DFT results

Calculations on a sheet of PbZnO2 (P4mm) (4 layers) with r²SCAN (remark: doubtful) yield an ionization energy of 4.27 eV.
With PBEsol, we obtain for TiTaC (Imma) a cell volume per atom of 13.2 Å³/atom.
With PBE, we obtain for monoclinic Ga2S3 (Cc) a cell volume per atom of 22.8 Å³/atom. In experiments on it, the volume is 21.34 Å³/atom (294 K, diffraction).
With PET-OMAD-S (machine-learned potential), we obtain for chalcopyrite cadmium germanium arsenide (I-42d) a cell volume per atom of 25.0 Å³/atom.
Calculations on rhombohedral CdSnPAs (R3m) with PBEsol yield a unit cell dimension a of 4.238 Å, a unit-cell parameter c of 20.59 Å, a ρ of 5.244 g/cc, an average distance from each atom to its closest neighbor of 2.530 Å and a shortest nearest-neighbor distance of 2.462 Å.
Calculations on the (010) monoclinic HfZr5N6 surface (C2/m) (slab thickness = 9.6 Å) with r²SCAN (remark: doubtful: it includes the strain energy of another functional's geometry) yield a surface formation energy of 2.70 J m-2.
Calculations on the (10-10) trigonal lithium gallium sulfide surface (P-3m1) (slab thickness = 9.2 Å) with PBE+D3(BJ) yield an ionization energy of 6.23 eV.
Calculations on the (11-20) rhombohedral NiFe surface (R-3m) (slab thickness = 6.3 Å) with PBE yield an average distance from each atom to its closest neighbor of 2.438 Å, a geometric slab thickness excluding atomic radii of 4.966 Å and a shortest nearest-neighbor distance of 2.389 Å.